{"formula": "Nb2MoO8", "sg": "Cmm2", "case": "-3.6% uniaxial strain along [010]", "xc": "HSE06 hybrid DFT", "volume [Å³/atom]": 13.7}
{"formula": "rhombohedral Zn2Be2MgS5", "sg": "R3m", "case": "(10-10)-plane biaxial strain: -2%", "xc": "GGA-PBEsol", "volume [Å³/atom]": 17.4}
{"formula": "Ga5Sn3", "sg": "P4/mmm", "xc": "PET-OMAD-S (machine-learned potential)", "volume [Å³/atom]": 21.1}
{"formula": "monoclinic SnPbS2", "sg": "P21/m", "xc": "rev-vdW-DF2", "volume [Å³/atom]": 25.1}
{"formula": "CSe2", "sg": "P42/mnm", "case": "at 6 GPa", "xc": "DFT-LDA", "volume [Å³/atom]": 20.6}
{"formula": "monoclinic CdN3", "sg": "P21/c", "xc": "vdW-DF-cx", "volume [Å³/atom]": 14.8}
{"formula": "monoclinic AgTe2O5", "sg": "C2/c", "xc": "r²SCAN+D3(BJ)", "volume [Å³/atom]": 14.9}
{"formula": "C2H12F6N6Ti", "sg": "C2/m", "xc": "r²SCAN+D3(BJ)", "volume [Å³/atom]": 9.4}
{"formula": "orthorhombic AlCsSe2", "sg": "Immm", "case": "pressure: 8 GPa", "xc": "HSE06 hybrid DFT", "volume [Å³/atom]": 26.1}
{"formula": "tetragonal HfKCs2OF5", "sg": "I4mm", "xc": "HSE06 hybrid DFT", "volume [Å³/atom]": 20.3}
{"formula": "hexagonal GaPd2Co2Sb", "sg": "P-6m2", "xc": "MACE-MPA-0 (machine-learned potential)", "volume [Å³/atom]": 14.4}
{"formula": "B2 LaMg", "observed": "volume 31.29 Å³/atom (diffraction)", "xc": "BLYP", "volume [Å³/atom]": 32.4}
{"formula": "orthorhombic Ni3CoV4Si4", "sg": "Pmm2", "xc": "HSE06 hybrid DFT", "volume [Å³/atom]": 13.2}
{"formula": "Be4ZnSe5", "sg": "I-4m2", "xc": "GGA-PBEsol", "volume [Å³/atom]": 18.0}
{"formula": "Hf3NiP", "sg": "Cmcm", "xc": "PET-OMAD-S (machine-learned potential)", "volume [Å³/atom]": 18.1}
{"formula": "cubic RhAgCs2Cl6", "sg": "Fm-3m", "xc": "GGA-PBEsol", "volume [Å³/atom]": 25.2}